Q: What does HSE06 give for MgLi2SiS4 (I-42m)?
A: The volume is 19.9 Å³/atom.

Q: What does rigid-ion Morse (force field) give for TiSiO₄ (Cmmm) (remark: without LO-TO splitting)?
A: The highest zone-center phonon is 953 cm-1.

Task: estimate the PBEsol result for Cu₁₀AlIn (P6̄2m) ((0001) in-plane biaxial strain of -1%).
Answer: density of states within about 0.4 eV of the Fermi level 0.279 states/eV per atom, energy relative to the unstrained cell 2.406 meV/atom and mean in-plane stress, positive in tension -3.143 GPa

Task: estimate the AM05 result for Zn3PbHg2S6 (P1) (on the lattice of Zn3CdHg2S6).
Answer: calculated band gap 1.04 eV

Q: What does PET-OMat-S (machine-learned potential) give for Hf₂TiVO₈ (Pmm2) (-1.6% uniaxial strain parallel to [010])?
A: The energy relative to the unstrained cell is 2.509 meV/atom and the uniaxial stress, positive in tension is -3.690 GPa.

Task: estimate the r2SCAN result for Sc₂SnN (P6₃/mmc).
Answer: volume 16.9 Å³/atom

Task: estimate the HSE06 result for Rh₄LiGaGe₂ (P4/mmm).
Answer: density of states within about 0.2 eV of the Fermi level 0.265 states/eV per atom

Q: What does HSE06 give for CdGeAs₂ (I4̄2d) (keeping the CdGeP₂ lattice)?
A: The calculated band gap is 1.25 eV.
In experiments on unstrained CdGeAs2 (I-42d), the band gap is 0.53 eV.

Q: What does rSCAN give for TaMnCoAl (F-43m)?
A: The calculated smallest direct gap is 0.523 eV.

Q: What does PET-OMAD-S (machine-learned potential) give for BaCa₃Mg₄Sb₄H₄ (I4mm)?
A: The bulk modulus is 39 GPa.

Q: What does GAM give for Cu3Au-type Mn₃Ge ((111) in-plane biaxial strain of -0.8%)?
A: The magnetic moment is 2.70 μB/atom.
When unstrained Mn3Ge (D0_22, I4/mmm) is measured, the saturation moment per atom is 0.23 μB (298 K, composition Mn3.4Ge).

Q: What does SCAN give for rock-salt CdTe (Fm-3m) (-0.75% biaxial strain in the (110) plane)?
A: The calculated band gap is 0.00 eV.
In experiments on unstrained CdTe (β, F-43m), the band gap is 1.44 eV (300 K).

Task: estimate the r2SCAN result for TaCo₄Al₃ (P4/mmm).
Answer: formation energy -0.43 eV/atom

Q: What does rMGGAC give for Hf₄CdC₂As (P6̄m2)?
A: The density of states within about 0.2 eV of the Fermi level is 0.425 states/eV per atom.

Task: estimate the PBEsol+SOC result for Hf₂FeIr₃ (Cmmm).
Answer: density of states within about 0.2 eV of the Fermi level 0.810 states/eV per atom, largest spin moment on one atom 2.042 μB and largest orbital moment on one atom, in size 0.079 μB

Task: estimate the MACE-MPA-0 (machine-learned potential) result for HfNbMn₃Ge₄ (Fmm2).
Answer: volume 15.0 Å³/atom

Q: What does r2SCAN+D3(BJ) give for C₂H₁₂B₂N₂ (P2₁/c)?
A: The hole mass (harmonic mean over directions) is 1.951 m_e.

Task: estimate the MACE-MPA-0 (machine-learned potential) result for Gd₂CoAl₄Sn₂ (I4/mmm).
Answer: formation energy -0.56 eV/atom

Task: estimate the r2SCAN+D3(BJ)-ATM result for C₅H₆N₂O₄ (P1̄).
Answer: volume 9.3 Å³/atom
In the lab, it shows a volume of 9.88 Å³/atom (293 K, diffraction).

Task: estimate the r2SCAN result for EuNiCu₂ (R3m).
Answer: density of states within about 0.2 eV of the Fermi level 1.845 states/eV per atom, mean Fermi velocity 1.343 10⁵ m/s, spin polarisation near the Fermi level 77.59 % and largest spin moment on one atom 6.494 μB

Q: What does evGW0@r2SCAN give for Kr (Fm3̄m) (under 4 GPa)?
A: The calculated band gap is 11.63 eV.
In experiments on Kr (solid, Fm-3m) at ambient pressure, the band gap is 11.61 eV.

Task: estimate the PET-OMat-S (machine-learned potential) result for Sc₆CoNi (Pmmm) (-2.4% uniaxial strain parallel to [010]).
Answer: volume 20.2 Å³/atom

Q: What does LDA give for Sn2TeSe6 (P-31m) (remark: doubtful: it includes the strain energy of another functional's geometry)?
A: The formation energy is -0.22 eV/atom.

Task: estimate the HSE06 result for ZnSnSSe (P6₃mc) ((0001) in-plane biaxial strain of -0.5%).
Answer: calculated smallest direct gap 1.452 eV